First-principles data

Crystal  Symmetry  System  Functional  Remark  Result  observed
TiHf3C4  Pmmm  ε_biax = -2% in the (001) plane  GGA-PBEsol  -  distance from carbon to the furthest atom in its first coordination sphere 2.300 Å; perpendicular strain ε_⊥ along the (001) normal 1.111 %  -
VBeN2  P63/mmc  -  GGA-PBEsol  -  density ρ 4.896 g/cm³; mean nearest-neighbour (NN) spacing 1.938 Å; a 2.720 Å; c 9.316 Å; mean V-site bond distance (CN = 6) 1.990 Å  -
Al6Zr10O  P-31m  -  PET-MAD-S 1.6 (machine-learned potential)  -  V/N 19 A^3/atom  -
lanthanum lutetium oxide (LaLuO3)  P-3m1  -  RPBE  doubtful: it includes the strain energy of another functional's geometry  ΔH_f -3.3 eV per atom  -
2H-copper(I) aluminate  -  8 GPa  GGA-PBEsol  -  lowest zone-centre optic mode frequency (negative when imaginary) 68.12 cm-1; direction-averaged optical dielectric constant 5.764  CuAlO2 (R-3m) at ambient pressure: electronic permittivity 3.6 (single crystal, along c, refractive index from interference fringes)
Zr2YNaO6  Amm2  -  DFT-LDA  doubtful: it includes the strain energy of another functional's geometry  ΔH_f -3.5 eV per atom  -
Zn3HgTe4  P3m1  -  Stillinger-Weber (force field)  without LO-TO splitting  highest Γ-point phonon frequency 274 cm-1  -
AgLiCs2Cl4  P4mm  -  PW91  -  m_h* (harmonic average over directions) 1.570 m₀  -
InSc6YN8  C2/m  -  PET-OMat-S (machine-learned potential)  -  ΔH_f -1.6 eV per atom  -
ZnCd2SSe2  Cm  ε_biax = -1% in the (100) plane  r²SCAN  -  a 15.48 Å; lattice constant b 4.106 Å; c 9.913 Å; density ρ 5.242 g/cm³; mean nearest-neighbour (NN) spacing 2.496 Å; min. S–1NN distance 2.379 Å  -
Ga2PSb  P-4m2  ε_biax = +1% in the (001) plane  PET-MAD-S 1.6 (machine-learned potential)  without LO-TO splitting  highest Γ-point phonon frequency 319 cm-1  -
FeSrNO2  P4/mmm  2.5 GPa  GGA-PBEsol  -  change in cell volume -1.496 %  -
GaAl6N7  R3m  -  PBE+D3  -  electron band mass 0.38 m₀  -
AlGaNAs  R3m  -  r²SCAN  -  a 3.590 Å; c 17.82 Å; density ρ 4.647 g/cm³; mean nearest-neighbour (NN) spacing 2.058 Å; min. Al–1NN distance 1.871 Å; distance from aluminum to the furthest atom in its first coordination sphere 1.871 Å  -
rock-salt rubidium chloride  Fm-3m  -  PBE+D3  -  calculated E_g^dir 5.057 eV  band gap 8.2 eV (rocksalt, 80 K, direct, Γ15(3/2)-Γ1 interband threshold, optical absorption)
L12 AgCu3  -  ε_biax = -1% in the (001) plane  AM05  -  lowest zone-centre optic mode frequency (negative when imaginary) 146.5 cm-1  -